Computed values

[DFT-PBE] ZnK6Se4 (P63mc), at 0.5 GPa: hole mass (harmonic mean over directions) = 1.054 m_e
[DFT-r2SCAN] ScLu2YO6 (R3), +0.5% biaxial strain in the (11-20) plane (remark: doubtful): hole mass (harmonic mean over directions) = 1.256 m_e
[RPBE] cubic Cs3Sb, +2.4% uniaxial strain along [110]: hole mass (harmonic mean over directions) = 0.711 m_e
[DFT-PBEsol] InGaCu2O4 (P-3m1) (remark: doubtful): hole mass (harmonic mean over directions) = 2.925 m_e
[DFT-r2SCAN] Al8As7Sb (Pm), +1.2% uniaxial strain along [010]: hole mass (harmonic mean over directions) = 0.329 m_e, energy relative to the unstrained cell = 1.160 meV/atom, uniaxial stress, positive in tension = 1.321 GPa
[DFT-PBEsol] MoWO6 (Amm2), at 1.5 GPa (remark: doubtful): hole mass (harmonic mean over directions) = 1.748 m_e
[LAK] TiO2-II (Pbcn): hole mass (harmonic mean over directions) = 1.133 m_e; vs observed: TiO2 (anatase, I41/amd): hole mass 0.8 m_e
[DFT-PBE] KO (P-62m) (remark: doubtful): hole mass (harmonic mean over directions) = 5.291 m_e
[rev-vdW-DF2] TiHfO4 (P21/m) (remark: doubtful): hole mass (harmonic mean over directions) = 1.646 m_e
[DFT (LDA)] HgPbI4 (R-3m): hole mass (harmonic mean over directions) = 0.751 m_e
[DFT-PBE] hexagonal BN, +2% biaxial strain in the (0001) plane (remark: doubtful): hole mass (harmonic mean over directions) = 0.930 m_e
[GLLB-SC] PtSnS4, ultrathin sheet: hole mass (harmonic mean over directions) = 0.524 m_e
[DFT-r2SCAN] GaCaGeH (P3m1), +1% biaxial strain in the (0001) plane: hole mass (harmonic mean over directions) = 0.242 m_e, energy relative to the unstrained cell = 1.788 meV/atom, mean in-plane stress, positive in tension = 1.768 GPa
[PBE+D3(BJ)+U] Zn6S2Se3Te (P3m1), +1.5% shear strain between [0001] and [1-100]: hole mass (harmonic mean over directions) = 0.320 m_e
[DFT-PBE] MoW3Te8 (P-6m2), +1.2% uniaxial strain along [11-20] (remark: doubtful): hole mass (harmonic mean over directions) = 0.508 m_e
[DFT-r2SCAN] NbTaSe5 (P1) (remark: doubtful: the gap is so narrow that the bands may be inverted): hole mass (harmonic mean over directions) = 0.830 m_e
[DFT-PBEsol] Zn2GeSiN4 (P21), +4.5% shear strain between [001] and [010]: hole mass (harmonic mean over directions) = 0.714 m_e, energy relative to the unstrained cell = 6.728 meV/atom, shear stress = 4.434 GPa
[GLLB-SC] CuPt-ordered Ga2PAs: hole mass (harmonic mean over directions) = 0.154 m_e
[DFT-PBE] Sn5S2SeTe2 (I4mm), on the lattice of Pb5S2SeTe2: hole mass (harmonic mean over directions) = 0.440 m_e
[DFT (LDA)] Ag3PO4 (C2/c), +2% biaxial strain in the (010) plane: hole mass (harmonic mean over directions) = 1.534 m_e
[MS2] PbCaZr2O6 (I-42m): hole mass (harmonic mean over directions) = 1.172 m_e
[DFT-r2SCAN] GeSiO4 (Fmmm) (remark: doubtful): hole mass (harmonic mean over directions) = 1.739 m_e
[DFT (LDA)] O3-type CrNaS2: hole mass (harmonic mean over directions) = 1.869 m_e, largest spin moment on one atom = 2.808 μB; vs observed: ordered moment 3 μB (O3-type layered, rhombohedral, for Cr, quoted experimental value)
[DFT-PBEsol] Pb2HfTiO6 (R3m): hole mass (harmonic mean over directions) = 0.595 m_e, energy relative to the Amm2 structure = -2.93 meV/atom